At the optB88-vdW level, Li4NCl (R-3m) shows an atomic volume of 13 Å3/atom.

According to PBEsol, the strontium calcium sulfide SrCa₃S₄ (Cmmm, No. 65) has an atomic volume of 23 Å3/atom.

According to r2SCAN, NiH3 (Pm-3m) has an atomic volume of 5 Å3/atom.

According to r2SCAN+D3(BJ), the bismuth selenide Bi₃Se₄ (R3̄m, No. 166) has an atomic volume of 29 Å3/atom. When Bi3Se4 (R-3m) is measured, the volume is 29.67 Å³/atom (diffraction).

According to PBEsol+D3(BJ), AuS (C2/m) (remark: doubtful: it relaxed to a cell whose proportions differ from the given one's by over 8%) has an atomic volume of 19 Å3/atom.

According to PBEsol, Cr₃Fe intermetallic (Cmcm, No. 63) has an atomic volume of 11 Å3/atom.

According to PET-OMAD-S (machine-learned potential), Cu₂HgSnSeS₂Te (Cm, No. 8) has an atomic volume of 24 Å3/atom.

According to MACE-MPA-0 (machine-learned potential), YNi₂In intermetallic (P6₃/mmc, No. 194) has an atomic volume of 18 Å3/atom.

At the HSE06 level, the titanium zirconium carbide TiZr₂C₂ (Immm, No. 71) (under biaxial strain of +2% in the (001) plane) shows an atomic volume of 15 Å3/atom.

At the PBEsol level, the barium indium gallium oxide Ba₂InGaO₅ (Cm, No. 8) (under biaxial strain of +1% in the (001) plane) shows an atomic volume of 16 Å3/atom.

According to HSE06+D3, the sodium tantalum iodide NaTaI₆ (C2/m, No. 12) has an atomic volume of 41 Å3/atom.

At the EAM (force field) level, CoPt (R-3m) (at 9 GPa) shows an atomic volume of 12 Å3/atom. In experiments on CoPt (P4/mmm) at ambient pressure, the volume is 13.34 Å³/atom (diffraction).